Simulation summary

## hafnium dioxide(100) slab (space group Pmn21, No. 31), d_slab = 5.1 Å
HSE12s results
E_vac − E_CBM: 2.0 eV
measured: HfO2 (phase not stated): electron affinity 2.7 eV

## Co2Si2Zr (space group I4/mmm, No. 139), Sc_{Co} defect, 1 in every 10 substituted
TM results
remark: doubtful: it includes the strain energy of another functional's geometry
substitution energy: 2.2 eV

## CoNi2Ru3 (space group Cm, No. 8)
MACE-MPA-0 (machine-learned potential) results
remark: without LO-TO splitting
highest phonon wavenumber at q = 0 (without LO–TO splitting): 208 cm⁻¹

## InSSb (space group C2/m, No. 12), freestanding sheet, number of layers: 2
rVV10 results
harmonic average of the effective mass of holes over crystal directions: 0.614 mₑ

## AlZn3 (space group I4/mmm, No. 139)
HSE06 results
electronic DOS in a window of about ±0.4 eV centered on the Fermi energy: 0.259 states/eV per atom

## Al3GaInSb5 (space group Imm2, No. 44), Sb_{i}⁰ defect, 50 atoms per supercell, pure elements as reference
PBEsol results
defect formation energy: 2.8 eV

## N2Si (space group Pa-3, No. 205), Be_{N} defect, 1 in every 32 substituted
BLYP+U results
total magnetization of the cell: 1 μB
maximum site-projected spin moment: 0.220 μB

## trigonal potassium fluorogermanate
PBEsol results
lattice parameter along the a axis: 5.624 Å
c-axis length: 4.645 Å
measured: a = 5.62, c = 4.65 Å (Debye-Scherrer X-ray powder diffraction)

## MgPb2Sn2Se5 (space group Imm2), neutral Se vacancy (next to 4 Pb and 2 Sn), 30-atom cell, from the pure elements
PBEsol results
defect formation energy: 2.0 eV

## Ga2S2Te (space group I41md, No. 109), Ir_{Ga} defect, 1 in every 12 substituted
HSEsol results
remark: doubtful
theoretical maximum gap around the Fermi energy: 1.018 eV

## CoPS (space group P21/c), (010) surface, 13.4 Å film
r²SCAN results
average nearest-neighbor distance: 2.159 Å
slab thickness between the outermost nuclei: 12.23 Å
shortest interatomic distance: 2.113 Å

## CoNi3Cu4 (space group Cmm2), neutral Cu vacancy (site 3 of 3), 32-atom cell, from the pure elements
PET-OMat-S (machine-learned potential) results
defect formation energy: 1.4 eV

## BaAu2GaSi (space group P4/nmm)
PBEsol results
single-crystal elastic constant C33: 124.3 GPa
single-crystal elastic constant C44: 43.54 GPa
Poisson's ratio from the Hill-averaged bulk and shear moduli: 0.319
v_L (polycrystal): 3.671 km s⁻¹
transverse elastic wave velocity in the polycrystal: 1.893 km s⁻¹
Θ_D (elastic): 227.8 K

## AgSn5 (space group Fmmm, No. 69), In_{Ag} defect, 1 in every 4 substituted
PBEsol results
lattice parameter along the a axis: 9.513 Å
unit-cell parameter b: 9.788 Å
c-axis length: 13.44 Å
mean dopant-site bond length (CN = 8): 3.168 Å
change in cell volume per atom: 1.114 %

## TaN (space group P-62m), (10-10) surface, 12.0 Å film
r²SCAN results
electronic DOS in a window of about ±0.2 eV centered on the Fermi energy: 0.324 states/eV per atom

## MoRuTaV (space group P4mm, No. 99), W_{Mo} defect, 1 in every 8 substituted
HSE06 results
electronic DOS in a window of about ±0.4 eV centered on the Fermi energy: 0.299 states/eV per atom

## tetragonal Be12Ti
r²SCAN results
lattice parameter along the a axis: 7.336 Å
c-axis length: 4.139 Å
measured: a = 7.35, c = 4.19 Å (powder diffraction)

## Al3Cu2Ru(101) slab (space group P4/mmm, No. 123), d_slab = 14.2 Å
PET-OMat-S (machine-learned potential) results
surface energy: 1.8 J m-2

## TaMnRuGa (space group F-43m), (110) surface, 6.4 Å film
HSE06 results
remark: doubtful
WF: 4.7 eV

## Cr2O8SrY (space group I-4m2, No. 119)
HISS results
maximum site-projected spin moment: 0.818 μB

## Cu4GaY5(110) slab (space group P4/mmm, No. 123), d_slab = 7.3 Å
HSE06 results
theoretical band gap: 0.0 eV

## Bi (space group P63/mmc), (11-20) surface, 10.7 Å film
PET-OMat-S (machine-learned potential) results
surface energy: 0.3 J m-2
measured: Bi (phase not stated): mean surface energy 0.501 J/m² (509 to 518 K)

## Au2Cu4Sn5Bi (space group P3m1)
SOGGA results
electronic DOS in a window of about ±0.4 eV centered on the Fermi energy: 0.368 states/eV per atom

## 15R-silicon carbide, Cr_{Si} defect (site 5 of 5), 1 in every 35 substituted
PBEsol results
total magnetization of the cell: 2 μB
maximum site-projected spin moment: 1.670 μB

## Cu6O8Sn (space group Fm-3m, No. 225), O_{i}⁰ defect, simulation box of 30 atoms
PBEsol results
electronic DOS in a window of about ±0.4 eV centered on the Fermi energy: 0.541 states/eV per atom

## Ta8Mo (space group I4/mmm), neutral H interstitial, 27-atom cell
PBEsol results
electronic DOS in a window of about ±0.4 eV centered on the Fermi energy: 1.075 states/eV per atom

## ZrTiZnGa (space group I-4m2)
r²SCAN results
atomic volume: 17 Å3/atom

## Br4MnPb (space group P2/m, No. 10), freestanding sheet, 1L
r²SCAN+D3(BJ) results
magnetization M: 0.8 Bohr magnetons per atom

## BaGa4(100) slab (space group I4/mmm, No. 139), d_slab = 11.3 Å
HSE06 results
remark: doubtful: it includes the strain energy of another functional's geometry
surface energy: 0.7 J m-2

## Mn2VS4 (space group C2/m)
PBEsol results
electronic DOS in a window of about ±0.2 eV centered on the Fermi energy: 0.740 states/eV per atom
spin polarization around the Fermi energy: -38.35 %
arithmetic mean of the Voigt and Reuss shear moduli: 60.73 GPa
Young's modulus (Voigt–Reuss–Hill average): 146.6 GPa
maximum site-projected spin moment: 2.045 μB
Poisson's ratio from the Hill-averaged bulk and shear moduli: 0.207

## MoV5 (space group C2/m, No. 12)
r²SCAN results
electronic DOS in a window of about ±0.2 eV centered on the Fermi energy: 1.373 states/eV per atom

## C5MoSi2Ti2 (space group P3m1, No. 156), Pt_{Ti} defect (site 1 of 2), 1 in every 8 substituted
r²SCAN results
substitution energy: 2.4 eV